Computed values

formula & space group & case & theory & remark & result & expt. \\
\hline
monoclinic YIn2AlN4 & #6 & - & PET-OMAD-S (machine-learned potential) & - & minimum optical phonon frequency ω_min at the Γ point (imaginary modes negative) 83.73 cm-1 & - \\
monoclinic ZrWSn2Se8 & #12 & - & PBEsol & - & S-wave velocity of the polycrystalline material 1.611 km s⁻¹; θD^el 181.5 K & - \\
HgTe & F-43m & - & PBEsol & - & V/N 34.6 Å³/atom & volume 34.01 Å³/atom (diffraction) \\
monoclinic MgCdZnTeSe2 & #5 & - & PBEsol & - & hole effective mass mh* harmonically averaged over directions 0.271 m0; VRH shear modulus G 17.01 GPa; modulus of elasticity (Hill average) 45.78 GPa; ω_max(Γ) of the simulation cell 296.3 cm-1; alloy formation enthalpy from the Imm2 parent compounds MgCdZnSe3 and MgCdZnTe3 6.192 meV atom⁻¹; Hill-averaged Poisson ratio 0.346 & - \\
ε-In2S3 & - & [0001]–[1-100] shear strain: +1.5% & PET-OMAD-S (machine-learned potential) & - & ΔE vs. the undeformed cell 0.302 meV atom⁻¹; shear stress τ 0.297 GPa & - \\
tetragonal Ba2CoAuN & #123 & at a pressure of 3 GPa & r²SCAN & without LO-TO splitting & highest-frequency Γ mode without LO–TO splitting 811 cm-1 & - \\
Mg3Ga2O6 & R3m & -2.4% biaxial strain in the (0001) plane, other dimensions held & GW (G₀W₀@HSE06) & - & calculated direct gap Eg,dir 5.695 eV & - \\
orthorhombic Co9AlGa2 & #71 & - & SevenNet-0 (machine-learned potential) & - & E_f -0.17 eV/atom & - \\
Gd2Si2O7 & C2/m & +0.75% biaxial strain in the (100) plane & PBEsol & - & magnetization M 1.27 μ_B/atom & - \\
tetragonal CsKH2I4 & #97 & - & CHGNet 0.3.0 (machine-learned potential) & without LO-TO splitting & highest-frequency Γ mode without LO–TO splitting 786 cm-1 & - \\
MgPSe & Pmn21 & - & revTPSS & doubtful: it includes the strain energy of another functional's geometry & E_f -0.51 eV/atom & - \\
trigonal Cu2AlGaO4 & #164 & superlattice, 1/1 stacking & PBEsol & - & average high-frequency dielectric constant 5.787; mean κ_lat (T = 300 K) 35.29 W m⁻¹ K⁻¹; in-plane (⊥ c) lattice thermal conductivity at 300 K 29.80 W m⁻¹ K⁻¹; average lattice thermal conductivity of the isotopically pure crystal at 300 K 35.84 W m⁻¹ K⁻¹; long-wavelength index of refraction (isotropic average) 2.406 & - \\
monoclinic MgMnSe2 & #8 & - & PBEsol+DMFT & not the ground state & max. long-lived d moment (PM state) 4.825 μB; maximum short-time (τ = 0) d-shell moment 4.843 μB & - \\
rhombohedral Hf2In2N & #166 & at a pressure of 4 GPa & r²SCAN & without LO-TO splitting & highest-frequency Γ mode without LO–TO splitting 544 cm-1 & - \\
tetragonal Cu3GeS4 & #121 & - & MACE-MPA-0 (machine-learned potential) & - & V/N 18.4 Å³/atom & Cu3GeS4 (C2/c): volume 28.57 Å³/atom (296 K, diffraction) \\
trigonal AcScSO6 & #149 & - & r²SCAN & - & E_f -2.52 eV/atom & - \\